formula & space group & case & method & remark & result & experiment \\
\hline
Zr5Ge4 & No. 193 & tantalum atom occupying a zirconium lattice site (7-fold site), sublattice concentration 1/20 & PBEsol & - & substitution energy E_sub 1.12 eV & - \\
CdZn2S2Se & No. 186 & (10-10) slab, 10.3 Å thin film & vdW-DF3-opt2 & - & electron affinity (EA) 4.46 eV & - \\
Ca2PtPd3Ga4 & No. 21 & silicon atom occupying a gallium lattice site (site 2 of 3), sublattice concentration 1/12 & PBEsol & - & DOS near E_F (about ±0.4 eV) 0.453 states/eV per atom & - \\
La2Pd3RuGe4 & No. 115 & neutral vacant lanthanum site, periodic cell with 30 atoms & HSE06 & - & DOS near E_F (about ±0.4 eV) 0.357 states/eV per atom & - \\
PbSn2SSe2 & No. 139 & neutral vacant tin site, periodic cell with 30 atoms & LAK & doubtful: the cells may differ in a second way, such as a distortion that only some of them made, so their differences needn't come from the stated change & calculated width of the largest electronic gap close to E_F 0.351 eV; calculated HOMO-LUMO gap 0.000 eV & - \\
TiPt4S10 & No. 164 & neutral vacant sulfur site (site 1 of 5), periodic cell with 45 atoms & r²SCAN+D3(BJ) & - & mean outward relaxation of the nearest neighbours around the defect 0.345 angstrom; maximum host-atom displacement 0.371 angstrom & - \\
Mg5Y & No. 155 & neutral vacant magnesium site (next to 10 Mg and 2 Y), supercell size: 24 atoms, chemical potential limit: Mg-rich & HSE06 & doubtful: it includes the strain energy of another functional's geometry & defect formation energy 0.97 eV & - \\
AuAg2Sn & P4/mmm & In substituting for Sn, 1 in 8 & HSE06 & - & DOS near E_F (about ±0.4 eV) 0.262 states/eV per atom & - \\
Y2IrNiAl & No. 44 & - & HSE06 & - & DOS near E_F (about ±0.4 eV) 0.550 states/eV per atom & - \\
Ba4Li3AgHf2S10 & No. 1 & - & r2SCAN & - & reciprocal of the direction-averaged inverse hole effective mass 0.831 m_0 & - \\
SnZrS3 & No. 62 & (010) slab, 3.7 Å thin film & HSE06 & - & calculated electronic band gap 2.86 eV & bulk SnZrS3 (Pnma): band gap 1.16 eV (powder, optical measurement) \\
VO2 (vanadium(IV) oxide) & No. 63 & (100) slab, 8.4 Å thin film & PBEsol & - & E_vac − E_F 5.23 eV & VO2 (P21/c): work function 4.81 eV \\